At the a learned potential, harmonic, on a structure that the potential relaxed and DFT didn't level, orthorhombic MgH(BH₄) (space group P2₁2₁2₁) shows a MLIP-predicted lowest ω_opt(Γ) (< 0 if imaginary) of 37 cm-1, a maximum phonon frequency at Γ from a machine-learned interatomic potential (no NAC) of 2456 cm-1, a lowest vibrational wavenumber among modes that double the unit cell (machine-learned force field, negative when imaginary) of 17 cm-1, a wavenumber of the largest imaginary mode from a machine-learned force field (written as negative, 0 if absent) of 0 cm-1, a highest phonon wavenumber calculated with a machine-learning force field of 2458 cm-1 and an average vibrational frequency calculated with a machine-learned force field of 1031 cm-1. According to PET-MAD, harmonic (on a structure that the potential relaxed and DFT didn't), CsHg4Cl5 (space group C2/m) has a MLIP-predicted lowest ω_opt(Γ) (< 0 if imaginary) of 12 cm-1, a maximum phonon frequency at Γ from a machine-learned interatomic potential (no NAC) of 274 cm-1, a lowest vibrational wavenumber among modes that double the unit cell (machine-learned force field, negative when imaginary) of 6 cm-1, a wavenumber of the largest imaginary mode from a machine-learned force field (written as negative, 0 if absent) of 0 cm-1, a highest phonon wavenumber calculated with a machine-learning force field of 297 cm-1 and an average vibrational frequency calculated with a machine-learned force field of 102 cm-1. At the PET-OMat, harmonic (on a structure that the potential relaxed and DFT didn't) level, Ca4FeO5 (space group C2/m) (element: Fe) shows a MLIP-predicted lowest ω_opt(Γ) (< 0 if imaginary) of -151 cm-1, a maximum phonon frequency at Γ from a machine-learned interatomic potential (no NAC) of 463 cm-1, a lowest vibrational wavenumber among modes that double the unit cell (machine-learned force field, negative when imaginary) of -175 cm-1, a wavenumber of the largest imaginary mode from a machine-learned force field (written as negative, 0 if absent) of -175 cm-1 and a highest phonon wavenumber calculated with a machine-learning force field of 538 cm-1. At the PET-OMat, harmonic (on a structure that the potential relaxed and DFT didn't) level, trigonal TiV₂O₇ (space group P3̄1c) shows a MLIP-predicted lowest ω_opt(Γ) (< 0 if imaginary) of 37 cm-1, a maximum phonon frequency at Γ from a machine-learned interatomic potential (no NAC) of 1004 cm-1, a lowest vibrational wavenumber among modes that double the unit cell (machine-learned force field, negative when imaginary) of 20 cm-1 and a highest phonon wavenumber calculated with a machine-learning force field of 1025 cm-1. According to a learned potential, harmonic, on a structure that the potential relaxed and DFT didn't, Ni7O8 (space group Fm-3m) has a MLIP-predicted lowest ω_opt(Γ) (< 0 if imaginary) of 155 cm-1, a maximum phonon frequency at Γ from a machine-learned interatomic potential (no NAC) of 583 cm-1, a lowest vibrational wavenumber among modes that double the unit cell (machine-learned force field, negative when imaginary) of 118 cm-1, a wavenumber of the largest imaginary mode from a machine-learned force field (written as negative, 0 if absent) of 0 cm-1, a highest phonon wavenumber calculated with a machine-learning force field of 632 cm-1 and an average vibrational frequency calculated with a machine-learned force field of 348 cm-1. At the a learned potential, harmonic, on a structure that the potential relaxed and DFT didn't level, rhombohedral GeAs (space group R3m) shows a MLIP-predicted lowest ω_opt(Γ) (< 0 if imaginary) of 33 cm-1, a maximum phonon frequency at Γ from a machine-learned interatomic potential (no NAC) of 288 cm-1, a lowest vibrational wavenumber among modes that double the unit cell (machine-learned force field, negative when imaginary) of 29 cm-1, a wavenumber of the largest imaginary mode from a machine-learned force field (written as negative, 0 if absent) of 0 cm-1, a highest phonon wavenumber calculated with a machine-learning force field of 288 cm-1 and an average vibrational frequency calculated with a machine-learned force field of 167 cm-1. In the lab, GeAs (C2/m) shows a highest zone-centre phonon of 308 cm⁻¹ (single crystal, polarized Raman). At the PET-OMat, harmonic (on a structure that the potential relaxed and DFT didn't) level, orthorhombic RbCrHfF₇ (space group Cmcm) shows a MLIP-predicted lowest ω_opt(Γ) (< 0 if imaginary) of -32 cm-1, a maximum phonon frequency at Γ from a machine-learned interatomic potential (no NAC) of 583 cm-1, a lowest vibrational wavenumber among modes that double the unit cell (machine-learned force field, negative when imaginary) of -39 cm-1, a wavenumber of the largest imaginary mode from a machine-learned force field (written as negative, 0 if absent) of -39 cm-1 and a highest phonon wavenumber calculated with a machine-learning force field of 601 cm-1. At the PET-MAD, harmonic (on a structure that the potential relaxed and DFT didn't) level, Ba2BiF (space group P4/nmm) shows a MLIP-predicted lowest ω_opt(Γ) (< 0 if imaginary) of 41 cm-1, a maximum phonon frequency at Γ from a machine-learned interatomic potential (no NAC) of 259 cm-1, a lowest vibrational wavenumber among modes that double the unit cell (machine-learned force field, negative when imaginary) of 21 cm-1, a wavenumber of the largest imaginary mode from a machine-learned force field (written as negative, 0 if absent) of 0 cm-1, a highest phonon wavenumber calculated with a machine-learning force field of 281 cm-1 and an average vibrational frequency calculated with a machine-learned force field of 109 cm-1. At the PET-MAD, harmonic, on a structure that the potential relaxed and DFT didn't level, BeSbF5 (space group P1) shows a MLIP-predicted lowest ω_opt(Γ) (< 0 if imaginary) of 40 cm-1, a maximum phonon frequency at Γ from a machine-learned interatomic potential (no NAC) of 876 cm-1, a lowest vibrational wavenumber among modes that double the unit cell (machine-learned force field, negative when imaginary) of 19 cm-1 and a highest phonon wavenumber calculated with a machine-learning force field of 928 cm-1. At the PET-MAD, harmonic (on a structure that the potential relaxed and DFT didn't) level, triclinic CaSb₃F₁₁ (space group P1) shows a MLIP-predicted lowest ω_opt(Γ) (< 0 if imaginary) of 39 cm-1, a maximum phonon frequency at Γ from a machine-learned interatomic potential (no NAC) of 596 cm-1, a lowest vibrational wavenumber among modes that double the unit cell (machine-learned force field, negative when imaginary) of -13 cm-1 and a highest phonon wavenumber calculated with a machine-learning force field of 612 cm-1. At the a learned potential, harmonic, on a structure that the potential relaxed and DFT didn't level, orthorhombic BaReO₃Cl₃ (space group Pmn2₁) shows a MLIP-predicted lowest ω_opt(Γ) (< 0 if imaginary) of 36 cm-1, a maximum phonon frequency at Γ from a machine-learned interatomic potential (no NAC) of 983 cm-1, a lowest vibrational wavenumber among modes that double the unit cell (machine-learned force field, negative when imaginary) of 31 cm-1, a wavenumber of the largest imaginary mode from a machine-learned force field (written as negative, 0 if absent) of 0 cm-1, a highest phonon wavenumber calculated with a machine-learning force field of 993 cm-1 and an average vibrational frequency calculated with a machine-learned force field of 276 cm-1. At the PET-MAD, harmonic (on a structure that the potential relaxed and DFT didn't) level, cubic K₂HfI₆ (space group Fm3̄m) shows a MLIP-predicted lowest ω_opt(Γ) (< 0 if imaginary) of -41 cm-1, a maximum phonon frequency at Γ from a machine-learned interatomic potential (no NAC) of 150 cm-1, a lowest vibrational wavenumber among modes that double the unit cell (machine-learned force field, negative when imaginary) of -40 cm-1, a wavenumber of the largest imaginary mode from a machine-learned force field (written as negative, 0 if absent) of -41 cm-1 and a highest phonon wavenumber calculated with a machine-learning force field of 177 cm-1. According to a learned potential, harmonic, on a structure that the potential relaxed and DFT didn't, BaSrSnO4 (space group C2/m) has a MLIP-predicted lowest ω_opt(Γ) (< 0 if imaginary) of 84 cm-1, a maximum phonon frequency at Γ from a machine-learned interatomic potential (no NAC) of 747 cm-1, a lowest vibrational wavenumber among modes that double the unit cell (machine-learned force field, negative when imaginary) of 9 cm-1, a wavenumber of the largest imaginary mode from a machine-learned force field (written as negative, 0 if absent) of 0 cm-1, a highest phonon wavenumber calculated with a machine-learning force field of 791 cm-1 and an average vibrational frequency calculated with a machine-learned force field of 281 cm-1. At the a learned potential, harmonic, on a structure that the potential relaxed and DFT didn't level, tetragonal MoO₃ (space group P4/nmm) shows a MLIP-predicted lowest ω_opt(Γ) (< 0 if imaginary) of -456 cm-1, a maximum phonon frequency at Γ from a machine-learned interatomic potential (no NAC) of 1017 cm-1, a lowest vibrational wavenumber among modes that double the unit cell (machine-learned force field, negative when imaginary) of -483 cm-1, a wavenumber of the largest imaginary mode from a machine-learned force field (written as negative, 0 if absent) of -483 cm-1 and a highest phonon wavenumber calculated with a machine-learning force field of 1045 cm-1. Experimentally, MoO3 (orthorhombic alpha, Pnma) has a highest zone-centre phonon of 996 cm⁻¹ (300 K, micro-Raman). At the a learned potential, harmonic, on a structure that the potential relaxed and DFT didn't level, NaTe3 (space group P-3c1) shows a MLIP-predicted lowest ω_opt(Γ) (< 0 if imaginary) of -15 cm-1, a maximum phonon frequency at Γ from a machine-learned interatomic potential (no NAC) of 172 cm-1, a lowest vibrational wavenumber among modes that double the unit cell (machine-learned force field, negative when imaginary) of 14 cm-1, a wavenumber of the largest imaginary mode from a machine-learned force field (written as negative, 0 if absent) of -15 cm-1 and a highest phonon wavenumber calculated with a machine-learning force field of 176 cm-1. According to PET-MAD, harmonic (on a structure that the potential relaxed and DFT didn't), orthorhombic Hf₂TiN₄ (space group Imma) has a MLIP-predicted lowest ω_opt(Γ) (< 0 if imaginary) of -86 cm-1, a maximum phonon frequency at Γ from a machine-learned interatomic potential (no NAC) of 830 cm-1, a lowest vibrational wavenumber among modes that double the unit cell (machine-learned force field, negative when imaginary) of -84 cm-1, a wavenumber of the largest imaginary mode from a machine-learned force field (written as negative, 0 if absent) of -86 cm-1 and a highest phonon wavenumber calculated with a machine-learning force field of 830 cm-1. At the PET-MAD, harmonic (on a structure that the potential relaxed and DFT didn't) level, triclinic Li₂Hg₃S₄ (space group P1̄) shows a MLIP-predicted lowest ω_opt(Γ) (< 0 if imaginary) of 29 cm-1, a maximum phonon frequency at Γ from a machine-learned interatomic potential (no NAC) of 380 cm-1, a lowest vibrational wavenumber among modes that double the unit cell (machine-learned force field, negative when imaginary) of 14 cm-1, a wavenumber of the largest imaginary mode from a machine-learned force field (written as negative, 0 if absent) of 0 cm-1, a highest phonon wavenumber calculated with a machine-learning force field of 403 cm-1 and an average vibrational frequency calculated with a machine-learned force field of 189 cm-1. At the PET-MAD, harmonic (on a structure that the potential relaxed and DFT didn't) level, rhombohedral Na₃Cu₇S₇ (space group R3m) shows a MLIP-predicted lowest ω_opt(Γ) (< 0 if imaginary) of 30 cm-1, a maximum phonon frequency at Γ from a machine-learned interatomic potential (no NAC) of 351 cm-1, a lowest vibrational wavenumber among modes that double the unit cell (machine-learned force field, negative when imaginary) of 15 cm-1, a wavenumber of the largest imaginary mode from a machine-learned force field (written as negative, 0 if absent) of 0 cm-1, a highest phonon wavenumber calculated with a machine-learning force field of 411 cm-1 and an average vibrational frequency calculated with a machine-learned force field of 184 cm-1. According to a learned potential, harmonic, on a structure that the potential relaxed and DFT didn't, orthorhombic RbMnO₂ (space group Cmcm) has a MLIP-predicted lowest ω_opt(Γ) (< 0 if imaginary) of 72 cm-1, a maximum phonon frequency at Γ from a machine-learned interatomic potential (no NAC) of 652 cm-1, a lowest vibrational wavenumber among modes that double the unit cell (machine-learned force field, negative when imaginary) of 36 cm-1, a wavenumber of the largest imaginary mode from a machine-learned force field (written as negative, 0 if absent) of 0 cm-1, a highest phonon wavenumber calculated with a machine-learning force field of 723 cm-1 and an average vibrational frequency calculated with a machine-learned force field of 295 cm-1. At the PET-OMat, harmonic (on a structure that the potential relaxed and DFT didn't) level, hexagonal LaNi₂SbO₆ (space group P6₃/m) shows a MLIP-predicted lowest ω_opt(Γ) (< 0 if imaginary) of 51 cm-1, a maximum phonon frequency at Γ from a machine-learned interatomic potential (no NAC) of 652 cm-1, a lowest vibrational wavenumber among modes that double the unit cell (machine-learned force field, negative when imaginary) of 33 cm-1, a wavenumber of the largest imaginary mode from a machine-learned force field (written as negative, 0 if absent) of 0 cm-1, a highest phonon wavenumber calculated with a machine-learning force field of 654 cm-1 and an average vibrational frequency calculated with a machine-learned force field of 332 cm-1. According to PET-MAD, harmonic, on a structure that the potential relaxed and DFT didn't, ThGeF8 (space group Pm) has a MLIP-predicted lowest ω_opt(Γ) (< 0 if imaginary) of 46 cm-1, a maximum phonon frequency at Γ from a machine-learned interatomic potential (no NAC) of 737 cm-1, a lowest vibrational wavenumber among modes that double the unit cell (machine-learned force field, negative when imaginary) of -50 cm-1, a wavenumber of the largest imaginary mode from a machine-learned force field (written as negative, 0 if absent) of -50 cm-1 and a highest phonon wavenumber calculated with a machine-learning force field of 749 cm-1. According to a learned potential, harmonic, on a structure that the potential relaxed and DFT didn't, enargite-type Cu₃SbS₄ (element: Cu) has a MLIP-predicted lowest ω_opt(Γ) (< 0 if imaginary) of 53 cm-1, a maximum phonon frequency at Γ from a machine-learned interatomic potential (no NAC) of 372 cm-1, a lowest vibrational wavenumber among modes that double the unit cell (machine-learned force field, negative when imaginary) of 43 cm-1, a wavenumber of the largest imaginary mode from a machine-learned force field (written as negative, 0 if absent) of 0 cm-1, a highest phonon wavenumber calculated with a machine-learning force field of 381 cm-1 and an average vibrational frequency calculated with a machine-learned force field of 197 cm-1. Measurements on Cu3SbS4 (I-42m) find a highest zone-centre phonon of 344 cm⁻¹ (film, Raman). At the PET-MAD, harmonic, on a structure that the potential relaxed and DFT didn't level, triclinic TlYI₄ (space group P1̄) shows a MLIP-predicted lowest ω_opt(Γ) (< 0 if imaginary) of 19 cm-1, a maximum phonon frequency at Γ from a machine-learned interatomic potential (no NAC) of 172 cm-1, a lowest vibrational wavenumber among modes that double the unit cell (machine-learned force field, negative when imaginary) of 8 cm-1, a wavenumber of the largest imaginary mode from a machine-learned force field (written as negative, 0 if absent) of 0 cm-1, a highest phonon wavenumber calculated with a machine-learning force field of 186 cm-1 and an average vibrational frequency calculated with a machine-learned force field of 71 cm-1. At the PET-OMat, harmonic (on a structure that the potential relaxed and DFT didn't) level, Zr2V3F15 (space group P2/m) shows a MLIP-predicted lowest ω_opt(Γ) (< 0 if imaginary) of 40 cm-1, a maximum phonon frequency at Γ from a machine-learned interatomic potential (no NAC) of 605 cm-1, a lowest vibrational wavenumber among modes that double the unit cell (machine-learned force field, negative when imaginary) of -263 cm-1, a wavenumber of the largest imaginary mode from a machine-learned force field (written as negative, 0 if absent) of -263 cm-1 and a highest phonon wavenumber calculated with a machine-learning force field of 645 cm-1. According to PET-OMat, harmonic, on a structure that the potential relaxed and DFT didn't, rhombohedral SrCoGe₂O₆ (space group R3) has a MLIP-predicted lowest ω_opt(Γ) (< 0 if imaginary) of 98 cm-1, a maximum phonon frequency at Γ from a machine-learned interatomic potential (no NAC) of 608 cm-1, a lowest vibrational wavenumber among modes that double the unit cell (machine-learned force field, negative when imaginary) of 50 cm-1, a wavenumber of the largest imaginary mode from a machine-learned force field (written as negative, 0 if absent) of 0 cm-1, a highest phonon wavenumber calculated with a machine-learning force field of 639 cm-1 and an average vibrational frequency calculated with a machine-learned force field of 348 cm-1. At the a learned potential, harmonic, on a structure that the potential relaxed and DFT didn't level, rhombohedral LaTiO₃ (space group R3̄c) shows a MLIP-predicted lowest ω_opt(Γ) (< 0 if imaginary) of 56 cm-1, a maximum phonon frequency at Γ from a machine-learned interatomic potential (no NAC) of 699 cm-1, a lowest vibrational wavenumber among modes that double the unit cell (machine-learned force field, negative when imaginary) of -40 cm-1, a wavenumber of the largest imaginary mode from a machine-learned force field (written as negative, 0 if absent) of -51 cm-1 and a highest phonon wavenumber calculated with a machine-learning force field of 699 cm-1. When LaTiO3 (Pnma) is measured, the highest zone-centre phonon is 655 cm⁻¹ (300 K, polarized micro-Raman).